Calculated properties

HfV2 (I4/mmm)
functional: HSE06
computed band-gap energy: 0.0 eV
expt.: HfV2 (C15 Laves (MgCu2 type), Fd-3m): band gap 0 eV (a metal, no gap)

Ta4CN3 (Cmm2)
functional: PET-OMat-S (machine-learned potential)
lowest zone-center optical phonon frequency (negative if imaginary): 152.9 cm⁻¹

Ba2Sr2Ti2Te7Se (P1)
functional: PET-OMat-S (machine-learned potential)
bulk elastic modulus: 21 GPa

SO3 (P6322)
functional: HSE06
computed band-gap energy: 0.9 eV

ScZnAsO (R-3m)
functional: r²SCAN
conduction-band effective mass: 1.00 m_0

Au2MgZnAs2 (P-4m2)
functional: PET-OMat-S (machine-learned potential)
remark: doubtful: it relaxed to a cell whose proportions differ from the given one's by over 8%
lowest zone-center optical phonon frequency (negative if imaginary): -54.94 cm⁻¹

Ga4TeSeS2 (R3m)
functional: PET-MAD-S 1.6+D3(BJ) (machine-learned potential)
G_VRH: 20.54 GPa
E_VRH: 51.15 GPa
elastic constant C11: 97.94 GPa
elastic constant C12: 25.23 GPa
elastic constant C13: 11.82 GPa
elastic constant C33: 40.18 GPa

Hf2MoPd (Fm-3m)
functional: SCAN
mean atomic volume: 18 A^3/atom

LiAuC2 (P-6m2)
functional: r²SCAN
remark: without LO-TO splitting
highest phonon wavenumber at q = 0 (without LO–TO splitting): 2034 cm⁻¹
expt.: highest zone-centre phonon 1998 cm⁻¹ (Raman)

Ba2CaB2SeS5 (Cm)
functional: HSE06
maximum zone-centre vibrational frequency of the computational cell: 867.5 cm⁻¹
enthalpy of mixing ΔH_mix from the C2/m end members Ba2CaB2S6 and Ba2CaB2Se6: 0.594 meV per atom

TaNb2 (P4/mmm)
functional: vdW-DF2
D(E) averaged from about 0.4 eV below to about 0.4 eV above EF: 1.416 states/eV per atom

Sr2BeN2 (I4/mmm)
functional: r²SCAN
computed smallest valence-to-conduction band gap at the same k-point: 1.310 eV

AgSb3 (P4/mmm)
functional: GGA-PBEsol
calculated density: 8.146 g/cm^3
nearest-neighbor distance averaged over all atoms: 3.084 angstrom
a-axis length: 3.168 angstrom
lattice constant c: 9.612 angstrom
mean bond length between the Sb site and its 12 nearest neighbours: 3.303 angstrom

Ba2SrMg (P4/mmm), on the lattice of Ba2SrZn
functional: HSE06
D(E) averaged from about 0.2 eV below to about 0.2 eV above EF: 1.128 states/eV per atom

KMgCuSe2 (P2/c), at 4 GPa
functional: GGA-PBEsol
mean atomic volume: 22 A^3/atom

Mg3Cd2HgTe6 (P3m1)
functional: r²SCAN
remark: doubtful: two programs disagree under PBEsol
κph(300 K) perpendicular to the c axis: 3.244 W/(m K)